Calculated properties

| Crystal | Symmetry | System | Theory | Remark | Result | observed |
|---|---|---|---|---|---|---|
| liberite (lithium beryllium silicate) | - | - | PBE+D3(BJ) | - | ΔHf -2.65 eV atom⁻¹ | - |
| Ni2CuI6 | - | 2D slab | DFT-HSE06 | doubtful: the k-mesh, or the interpolation on it, may be too coarse | maximum local spin moment 1.453 Bohr magnetons | - |
| zinc-blende ZnO | - | ε_biax = +1.5% in the (111) plane | DFT-r2SCAN | - | average volume per atom 12.0 A^3/atom | unstrained ZnO (P63mc): volume = 11.90 Å³/atom (293 K, diffraction) |
| B2 cobalt aluminide | - | - | DFT-r2SCAN | - | c44 163.3 GPa; Poisson's ratio (Hill) 0.225; vL (polycrystal) 7.724 km s⁻¹; vt (polycrystal) 4.599 km s⁻¹; θD from elastic constants 677.1 K | Debye temperature = 630 K (calorimetric, adiabatic low-temperature calorimetry) |
| VSnSe4 | P-3m1 | - | PBE+D3(BJ) | - | lattice parameter along the a axis 3.648 Å; c 11.65 Å; ρ_calc 6.004 g/cc; nearest-neighbor distance averaged over all atoms 2.612 Å; shortest center-to-vertex distance in the Sn coordination polyhedron 2.681 Å; maximum distance from Sn to its first-shell neighbors 2.681 Å | - |
| Fe3CoB2 | Fmm2 | +1.6% uniaxial strain along [010] | DFT-PBE | - | net magnetization 1.09 Bohr magnetons per atom | - |
| Bi2ScIn3Sb2Te12 | - | sheet, -1.5% biaxial strain in its plane | HSEsol | - | calculated electronic band gap 0.45 eV | - |
| ordered Hf0.25Zr0.75O2 | #25 | under biaxial strain of +2% in the (100) plane, other dimensions fixed | DFT-PBEsol | - | average electron effective mass 0.81 mₑ | - |
| Cr2WTaP4 | #38 | [100]–[010] shear strain: +4.5% | PET-OMat-S (machine-learned potential) | - | strain energy Es 14.80 meV atom⁻¹; shear stress τ 7.517 GPa | - |
| SrAl2ZrO6 | P4/mmm | - | DFT-PBEsol | - | average volume per atom 10.0 A^3/atom | - |
| Sn2GeSiO8 | Pm | -3% biaxial strain in the (001) plane | DFT-PBEsol | - | harmonic average of the effective mass of holes over crystal directions 2.190 mₑ; strain energy Es 18.12 meV atom⁻¹; mean biaxial stress (tension positive) -9.292 GPa | - |
| KOs2S6 | Fd-3m | at 2 GPa | DFT-PBEsol | - | mean density of states in a window of roughly ±0.4 eV centred on EF 0.862 states/eV per atom | - |